1. MgZnSSe [#10], at 9 GPa: PBEsol volume 16 Å³ per atom
2. Ba₂SrCdTe₄ [#74], ordered Imma structure with 62% unlike-atom pairs: PBEsol mean electron mass 0.14 electron masses
3. SnGeS₃, two-dimensional crystal, biaxially strained in plane by +3%: BLYP electron affinity 3.8 eV
4. L12-ordered Au₃Cu, ε_biax = -2% in the (111) plane: r2SCAN volume 16 Å³ per atom [expt.: unstrained Au3Cu (Pm-3m): volume 15.58 Å³/atom (diffraction)]
5. WO₃ [#182], lattice parameters set to TeO₃ values: r²SCAN50 theoretical band gap 5.9 eV [expt.: WO3 (P21/c): band gap 2.8 eV (n-type)]
6. Fe₆SiC₂F₆ [#162]: LDA net moment 1.0 μB per atom
7. C₁₃H₁₀N₄O₅ [#5], at 1.5 GPa: HISS (remark: doubtful) hole mass (harmonic mean over directions) 2.562 m_e
8. Ba₂InO₄ [#139]: HSE06 elastic constant C33 173.5 GPa, elastic constant C44 41.98 GPa, Poisson's ratio (Hill average) 0.292, longitudinal speed of sound in a polycrystal 5.009 km/s, transverse speed of sound in a polycrystal 2.715 km/s, elastic Debye temperature 352.2 K